Simulation summary

When unstrained Zn2TiO4 (P4322) is measured, the volume is 10.81 Å³/atom (diffraction). PET-OMat-S (machine-learned potential) gives Zn2TiO4 (space group P4322) (+1.5% biaxial strain in the (001) plane) an atomic volume of 11.3 Å³ per atom.